DFT results

Q: What does DFT (r2SCAN) give for CsAuCl6 (R-3)?
A: The low-frequency dielectric constant is 6.0.

Q: What does DFT (PBEsol) give for Ba5Ta4O15 (P-3m1)?
A: The low-frequency dielectric constant is 39.9.
In the lab, Ba5Ta4O15 (P-3m1) shows a static permittivity of 28 (powder, microwave resonator).

Q: What does DFT (PBEsol) give for NaAlS<sub>2</sub> (R3m, No. 160)?
A: The low-frequency dielectric constant is 11.8.

Q: What does DFT (PBEsol) give for NaZnSH (R-3m, No. 166) (cell parameters taken from NaZnSeH)?
A: The low-frequency dielectric constant is 12.2.

Q: What does DFT (r2SCAN) give for cubic CaGeO<sub>3</sub> perovskite (Pm-3m, No. 221) (remark: doubtful: two programs disagree under PBEsol)?
A: The low-frequency dielectric constant is 38.2.
As measured, CaGeO3 (perovskite, Pnma) has a static permittivity of 25 (approximate, decompressed high-pressure phase, infrared reflectivity).

Task: estimate the GAM result for Al<sub>4</sub>PAs<sub>2</sub>Sb (P-42m, No. 111) (remark: doubtful).
Answer: low-frequency dielectric constant 11.8

Task: estimate the DFT (r2SCAN) result for CsYMgSe<sub>3</sub> (Cmcm, No. 63).
Answer: low-frequency dielectric constant 10.5

Task: estimate the DFT (r2SCAN) result for Ag<sub>2</sub>PbGeCl<sub>6</sub> (R3, No. 146).
Answer: low-frequency dielectric constant 11.9

Task: estimate the DFT (r2SCAN) result for CaSc2ZrO6 (R3) (+1.2% shear strain between [11-20] and [0001]).
Answer: low-frequency dielectric constant 17.5

Q: What does DFT (PBEsol) give for AgMgRhH6 (F-43m) (on the lattice of NaMgRhH6)?
A: The low-frequency dielectric constant is 20.0.

Q: What does r²SCAN+D4 give for hexagonal InGaO3 (P63/mmc) (-1.5% uniaxial strain along [11-20])?
A: The low-frequency dielectric constant is 11.5.

Task: estimate the r²SCAN+D3(BJ) result for SiO<sub>2</sub> (I-42d, No. 122).
Answer: low-frequency dielectric constant 3.8
When SiO2 (amorphous, silica glass) is measured, the static permittivity is 3.8 (298 K).

Task: estimate the r²SCAN+D3(BJ) result for CdZnSSe (Pm).
Answer: low-frequency dielectric constant 9.2

Task: estimate the DFT (PBEsol) result for YGa3N4 (I-42m).
Answer: low-frequency dielectric constant 12.3

Q: What does DFT (r2SCAN) give for K2TlTaSe4 (I-42m)?
A: The low-frequency dielectric constant is 12.4.

Task: estimate the DFT (PBEsol) result for CaMg<sub>2</sub>P<sub>2</sub> (P-3m1, No. 164).
Answer: low-frequency dielectric constant 14.8

Task: estimate the r²SCAN+D3(BJ) result for Sc<sub>2</sub>S<sub>3</sub> (R-3, No. 148).
Answer: low-frequency dielectric constant 18.2

Task: estimate the SOGGA result for defect chalcopyrite CdAl2Se4 (I-4).
Answer: low-frequency dielectric constant 9.3

Task: estimate the DFT (r2SCAN) result for Cs<sub>2</sub>NaIrCl<sub>6</sub> (Fm-3m, No. 225).
Answer: low-frequency dielectric constant 6.2

Task: estimate the DFT (PBEsol) result for ZnGaPO (Pca2<sub>1</sub>, No. 29) (remark: doubtful).
Answer: low-frequency dielectric constant 13.6

Q: What does DFT (PBEsol) give for Zn₂HgBeTe₄ (I4̄, no. 82) (remark: doubtful)?
A: The low-frequency dielectric constant is 13.1.

Q: What does N12 give for BCl₂KO₃Zn₂ (No. 155)?
A: The low-frequency dielectric constant is 5.3.

Task: estimate the DFT (PBEsol) result for Al<sub>5</sub>P<sub>3</sub>As<sub>2</sub> (I-4m2, No. 119).
Answer: low-frequency dielectric constant 10.9

Q: What does DFT (PBEsol) give for Cs<sub>2</sub>Li<sub>2</sub>ThO<sub>4</sub> (C2/m, No. 12) (cell parameters taken from Rb<sub>2</sub>Li<sub>2</sub>ThO<sub>4</sub>)?
A: The low-frequency dielectric constant is 11.9.

Q: What does DFT (r2SCAN) give for CaAs<sub>2</sub>N<sub>4</sub> (Cc, No. 9)?
A: The low-frequency dielectric constant is 10.3.

Q: What does DFT (PBEsol) give for BAl<sub>2</sub>P<sub>2</sub>As (I-4m2, No. 119) (remark: doubtful)?
A: The low-frequency dielectric constant is 12.3.

Task: estimate the DFT (r2SCAN) result for SrAg<sub>2</sub>Se<sub>2</sub> (P-3m1, No. 164) (remark: doubtful).
Answer: low-frequency dielectric constant 14.1

Q: What does DFT (r2SCAN) give for 15R-ZnS (under uniaxial strain of -4.5% in the [1-100] direction, other dimensions fixed)?
A: The low-frequency dielectric constant is 8.0.
When unstrained ZnS (phase not stated) is measured, the static permittivity is 8.3 (300 K).

Task: estimate the DFT (PBEsol) result for CsAlSeS (Ama2, No. 40).
Answer: low-frequency dielectric constant 7.5

Q: What does DFT (r2SCAN) give for Sc<sub>2</sub>SiGeO<sub>7</sub> (Cm, No. 8) ((001) biaxial strain, ε<sub>∥</sub> = -2.25%, ε<sub>⊥</sub> = 0)?
A: The low-frequency dielectric constant is 10.6.

Task: estimate the r²SCAN+D4 result for SrO3 (Aea2) (+4.5% shear strain between [100] and [010]).
Answer: low-frequency dielectric constant 8.9

Task: estimate the DFT (PBEsol) result for β-CuCNS (P6<sub>3</sub>mc, No. 186).
Answer: low-frequency dielectric constant 5.7